{"compound": "CaV2O4", "space_group": "I41/amd", "method": "r²SCAN", "max. atomic spin moment ms [Bohr magnetons]": 1.604, "observed": "CaV2O4 (monoclinic distorted CaFe2O4-type, P21/c): ordered moment = 1.01 μB (single crystal, for V, 6 K, single-crystal neutron diffraction)"}
{"compound": "LaCo2AsN", "space_group": "Cmcm", "system": "(100) surface plane, 5.6-Å-thick slab", "method": "HSE", "max. atomic spin moment ms [Bohr magnetons]": 2.071}
{"compound": "GdCuOSe", "space_group": "P4/nmm", "method": "GGA-PBEsol", "max. atomic spin moment ms [Bohr magnetons]": 6.830}
{"compound": "UOS (uranium oxysulfide)", "space_group": "P4/nmm", "system": "(100) surface plane, 7.5-Å-thick slab", "method": "r²SCAN", "max. atomic spin moment ms [Bohr magnetons]": 2.191}
{"compound": "Mn2VCr3W2O16", "space_group": "Imm2", "method": "HSE", "remark": "not the ground state", "max. atomic spin moment ms [Bohr magnetons]": 3.790}
{"compound": "Ga3VO7", "space_group": "R3m", "system": "Ge_Ga, 1 out of 9", "method": "GGA-PBEsol", "remark": "doubtful: two programs disagree under PBEsol", "max. atomic spin moment ms [Bohr magnetons]": 0.745}
{"compound": "BaUSi2O8", "space_group": "Cmcm", "system": "neutral V_O (site 2 of 5), 24-atom supercell", "method": "HSE", "remark": "doubtful: differences from other cells or methods may come from unequal k-meshes, smearings or other settings", "max. atomic spin moment ms [Bohr magnetons]": 1.280}
{"compound": "Ba3Mn2WO9", "space_group": "P-3m1", "method": "GGA-PBEsol", "max. atomic spin moment ms [Bohr magnetons]": 3.369}
{"compound": "V2SnO6", "space_group": "P-31m", "system": "(11-20) surface, 7.3 Å film", "method": "r²SCAN", "max. atomic spin moment ms [Bohr magnetons]": 0.000}
{"compound": "Rb2CdNiF6", "space_group": "Fm-3m", "method": "r²SCAN", "remark": "not the ground state", "max. atomic spin moment ms [Bohr magnetons]": 1.755}
{"compound": "NiBiAsO5", "space_group": "P-1", "method": "r2SCAN+rVV10", "max. atomic spin moment ms [Bohr magnetons]": 1.694}
{"compound": "Sr2FeO3", "space_group": "Immm", "method": "HSE", "max. atomic spin moment ms [Bohr magnetons]": 3.533, "observed": "Sr2FeO3 (phase not stated): ordered moment = 3.1 μB (for Fe)"}
{"compound": "CoCrS2Br2", "space_group": "P2_1/m", "system": "free-standing 2D crystal, 1-layer", "method": "r2SCAN+rVV10", "max. atomic spin moment ms [Bohr magnetons]": 3.021}
{"compound": "U2MoWB8", "space_group": "Amm2", "method": "DFT-LDA", "remark": "doubtful", "max. atomic spin moment ms [Bohr magnetons]": 0.000, "ΔH_mix relative to UMoB4 (Cmmm) and UWB4 (Cmmm) [meV per atom]": -0.367}
{"compound": "Ba3SSe2", "space_group": "C2/c", "system": "Sb_S, 1 out of 6", "method": "revPBE0", "remark": "doubtful: differences from other cells or methods may come from unequal k-meshes, smearings or other settings", "max. atomic spin moment ms [Bohr magnetons]": 0.474}
{"compound": "Cs3Li2Br5", "space_group": "Imm2", "system": "neutral Cs vacancy (site 2 of 2), 30-atom cell", "method": "DD-PBE0", "max. atomic spin moment ms [Bohr magnetons]": 0.150}
{"compound": "Ca2Ru3O8", "space_group": "C2/m", "method": "HSE03", "max. atomic spin moment ms [Bohr magnetons]": 1.350}
{"compound": "Mo3VTe8", "space_group": "Pmm2", "method": "HSE", "remark": "doubtful", "max. atomic spin moment ms [Bohr magnetons]": 1.766}
{"compound": "delafossite LaCuO2", "space_group": "R-3m", "system": "As_Cu, 1 out of 8", "method": "PBEsol+U", "remark": "doubtful: differences from other cells or methods may come from unequal k-meshes, smearings or other settings", "max. atomic spin moment ms [Bohr magnetons]": 1.147}
{"compound": "NiBi2PtO6", "space_group": "R3", "method": "PBEsol+U", "max. atomic spin moment ms [Bohr magnetons]": 1.720}
{"compound": "Sr4MoAlO8", "space_group": "Cmmm", "system": "neutral Mo_i, 28-atom supercell", "method": "WC", "remark": "doubtful: differences from other cells or methods may come from unequal k-meshes, smearings or other settings", "max. atomic spin moment ms [Bohr magnetons]": 2.798}
{"compound": "CuSiO3", "space_group": "Pmma", "method": "LAK", "remark": "not the ground state", "max. atomic spin moment ms [Bohr magnetons]": 0.720}
{"compound": "Fr4TeO5", "space_group": "I4", "system": "Nb_Te, 1 out of 4", "method": "GGA-PBEsol", "remark": "doubtful: the cell's symmetry or starting geometry may have kept it from a lower structure", "max. atomic spin moment ms [Bohr magnetons]": 0.236}
{"compound": "In4Al4PAs7", "space_group": "R3m", "system": "neutral In vacancy (site 1 of 4), 48-atom cell", "method": "r²SCAN", "max. atomic spin moment ms [Bohr magnetons]": 0.415}
{"compound": "MnZnFe4O8", "space_group": "F-43m", "method": "HSE12s", "max. atomic spin moment ms [Bohr magnetons]": 4.147}
{"compound": "Sc2V3O8", "space_group": "C2/m", "system": "(100) surface plane, 14.9-Å-thick slab", "method": "r2SCAN+rVV10", "max. atomic spin moment ms [Bohr magnetons]": 1.482}
{"compound": "CrTi2ZrN4", "space_group": "R3m", "system": "(11-20) surface plane, 6.1-Å-thick slab", "method": "GGA-PBEsol", "remark": "doubtful: the result may have an error that comes from the set-up or the analysis", "max. atomic spin moment ms [Bohr magnetons]": 2.126}
{"compound": "CrZrCN", "space_group": "R3m", "system": "(11-20) surface plane, 7.9-Å-thick slab", "method": "HSE12s", "remark": "not the ground state", "max. atomic spin moment ms [Bohr magnetons]": 2.539}
{"compound": "Cu3Nb2O8", "space_group": "P-1", "system": "In substituting for Cu (site 1 of 2), 1 in 6", "method": "GGA-PBEsol", "remark": "not the ground state", "max. atomic spin moment ms [Bohr magnetons]": 0.584}
{"compound": "La3Cr2N6", "space_group": "I4/mmm", "system": "(101) surface plane, 7.5-Å-thick slab", "method": "GGA-PBEsol", "remark": "doubtful", "max. atomic spin moment ms [Bohr magnetons]": 1.086}
{"compound": "orthorhombic copper germanate", "space_group": "Pmma", "method": "rVV10", "remark": "not the ground state", "max. atomic spin moment ms [Bohr magnetons]": 0.646}
{"compound": "ilmenite NiTiO3", "space_group": "R-3", "system": "(11-20) surface, 10.0 Å film", "method": "HSE", "remark": "not the ground state", "max. atomic spin moment ms [Bohr magnetons]": 1.745}